| formula | symmetry | system | theory | remark | optical refractive index | birefringence | measured |
|---|---|---|---|---|---|---|---|
| NaI | Fm-3m | - | r2SCAN0 | of the electrons alone, at long wavelengths | 1.75 | 0.000 | refractive index 1.7745 (at 589 nm, 298 K) |
| alpha-Bi2Mo3O12 | - | - | r2SCAN+D3 | D3 may have made this false; of the electrons alone, at long wavelengths | 2.27 | 0.151 | - |
| α-CaF2 | - | geometry optimized at the r²SCAN-D4 level | r2SCAN meta-GGA | of the electrons alone, at long wavelengths | 1.48 | 0.000 | refractive index 1.433 (powder, at 589 nm, grain immersion); CaF2 (Fm-3m): size of the birefringence 0.0025 (evaporated film, from columnar microstructure, optic axis normal to film) |
| ferroelectric LiNbO3 | R3c | - | revPBE+D3 | of the electrons alone, at long wavelengths | 2.30 | 0.0598 | refractive index 2.2 (at 1550 nm), size of the birefringence 0.09 (single crystal, at 589 nm) |